## BaSrFeO4 in Cmcm
PBEsol results
remark: doubtful
spin polarisation of the electronic states near the Fermi level: -64.13 %

## LaNi₂ScSi₂, (11-20) slab, about 8 Å thick (on the ordered crystal's own axes), with Ce for the outermost La
PBEsol results
spin polarisation of the electronic states near the Fermi level: 42.09 %

## AlGePr in I4₁md, no. 109
PBEsol results
spin polarisation of the electronic states near the Fermi level: 87.16 %
maximum site-projected spin moment: 2.084 Bohr magnetons
observed: ordered moment = 2.29 μB (for Pr, at 1.6 K, by neutron diffraction, on a powder)

## CoHfInPd in F-43m, no. 216
TM results
remark: doubtful: the average over energy may be far from the value at the Fermi level itself, and can even change the other way
spin polarisation of the electronic states near the Fermi level: -11.76 %

## C₂LaMnRu in I-4m2, no. 119, neutral ruthenium vacancy, 25-atom cell
r2SCAN results
spin polarisation of the electronic states near the Fermi level: -2.95 %
net spin magnetic moment per cell: 11.57 Bohr magnetons
maximum site-projected spin moment: 2.802 Bohr magnetons

## Br₂CoO₂Sr₂ in I4/mmm, no. 139, phosphorus-on-oxygen substitution, 1 in 10
rVV10 results
spin polarisation of the electronic states near the Fermi level: -67.97 %
net spin magnetic moment per cell: 12.34 Bohr magnetons
maximum site-projected spin moment: 2.200 Bohr magnetons

## Pd5Ni in R32, (10-10) surface, 6.7 Å film
r2SCAN results
remark: doubtful
spin polarisation of the electronic states near the Fermi level: -59.48 %

## B₂CHoRh₂ (100) surface in I4/mmm, no. 139, 3.7 Å film
r2SCAN results
remark: not the ground state
spin polarisation of the electronic states near the Fermi level: -43.54 %
maximum site-projected spin moment: 3.784 Bohr magnetons

## Co₄Ga₃Ge in P4/mmm, no. 123, nickel-on-cobalt substitution (8-fold site), 1 in 16
r2SCAN results
remark: doubtful: the average over energy may be far from the value at the Fermi level itself, and can even change the other way
spin polarisation of the electronic states near the Fermi level: 17.03 %

## ζ′-Au₅Sn, iron-on-tin substitution, 1 in 4
r2SCAN results
spin polarisation of the electronic states near the Fermi level: -14.02 %
maximum site-projected spin moment: 3.458 Bohr magnetons

## AgAuMn (110) surface in I4mm, no. 107, 11.8 Å film
HSE06 results
spin polarisation of the electronic states near the Fermi level: -20.14 %
maximum site-projected spin moment: 4.601 Bohr magnetons

## AlCo₃Pt₂, (110) slab, about 8 Å thick ({110} on the underlying tetragonal axes), with Mn for the outermost Al
SOGGA results
spin polarisation of the electronic states near the Fermi level: -57.60 %
maximum site-projected spin moment: 3.264 Bohr magnetons